DFT results

When tetragonal TlSe (structure from r2SCAN with the rVV10 vdW correction) is calculated with G0W0 from r²SCAN, the calculated lowest direct bandgap is 1.33 eV. In experiments on it, the smallest direct gap is 0.99 eV (in the basal plane, polarised optical measurement).
We ran r²SCAN+rVV10 on hexagonal BaSn₅ [P6/mmm] and found that its average volume per atom is 29.7 Å^3/atom.
We ran HSE on tetragonal EuIrGe₃ [I4mm] and found that its average volume per atom is 19.8 Å^3/atom.
When MnGeO3 [Pbca] is calculated with HSEsol, the unit-cell parameter a is 5.434 Å, the unit-cell parameter b is 19.149 Å and the unit cell dimension c is 9.202 Å. Experimentally, it has a = 5.477, b = 19.267, c = 9.248 Å (diffraction, on the paper's own axes).
When scheelite-type BaMoO4 [I41/a] is calculated with r²SCAN, Reuss's bound at 300 K, the B_0 is 60 GPa. As measured, it has a bulk modulus of 56 GPa (scheelite, high-pressure synchrotron powder X-ray diffraction).
When orthorhombic TlHgCl₃ [Pnma] is calculated with PBE0, the formation energy per atom is -0.90 eV per atom.
We ran RPBE on hambergite (Be₂(BO₃)(OH)) (remark: of the electrons alone, at long wavelengths) and found that its refraction index is 1.60 and its optical anisotropy Δn is 0.0818. Measurements on it find a refractive index of 1.59 (hambergite, at 589 nm, mean refractive index) and a size of the birefringence of 0.072 (hambergite, single crystal, at 589 nm).
When α-MnAs [P63/mmc] is calculated with revPBE+D3, the unit-cell parameter a is 3.590 Å and the unit cell dimension c is 5.300 Å. Experimentally, it has a = 3.721, c = 5.707 Å (hexagonal NiAs-type, 300 K, powder XRD).